Computed values

Compound & Space group & Theory & Calculated energy band gap [eV] & observed \\
\hline
In2Ga3O6N & P63mc & HSE06 & 2.43 & - \\
MgSnAsP & Cc & r2SCAN & 1.34 & - \\
Bi$_{2}$TeS$_{2}$ & R3m & HSE06 & 1.15 & - \\
SiO$_{2}$ (silicon dioxide) & C2/c & HSE06 & 7.75 & SiO2 (hexagonal, P3121): band gap 8.9 eV (direct) \\
Ruddlesden–Popper Sr$_{3}$Ti$_{2}$O$_{7}$ & I4/mmm & HSE06 & 3.44 & band gap 3.14 eV (powder, UV-visible diffuse reflectance) \\
ZnTa$_{2}$O$_{6}$ (zinc tantalate) & Pbcn & HSE06 & 4.75 & band gap 4.36 eV \\
Tl$_{2}$Hg$_{2}$ZnS$_{4}$ & C2/c & r2SCAN+rVV10 & 1.89 & - \\
Cs$_{3}$KRe$_{2}$N$_{6}$ & Aem2 & DD-r2SCANH with spin-orbit coupling & 3.05 & - \\
Rb$_{3}$Y$_{2}$ScSe$_{3}$S$_{3}$ & C2/m & HSE06 & 2.53 & - \\
pyrite-type ZnSe2 & Pa-3 & HSE06 & 1.66 & - \\
ZrSnSi$_{2}$Se$_{6}$ & P$\bar{3}$1c & HSE06 & 1.54 & - \\
PbTa$_{2}$O$_{6}$ (lead metatantalate) & P4/mmm & HSE06 & 3.43 & - \\
Zn2Be11S12 & I-4m2 & HSE06 & 1.26 & - \\
La$_{3}$Mg$_{2}$P$_{2}$Se$_{2}$ & R$\bar{3}$m & r2SCAN+rVV10 & 0.00 & - \\
BiAsO$_{4}$ (bismuth(III) arsenate) & C2/c & HSE06 & 3.97 & - \\
AlN (aluminium nitride) & P6$_{1}$22 & an optimally tuned hybrid & 2.79 & AlN (2H, P63mc): band gap 6.2 eV (300 K) \\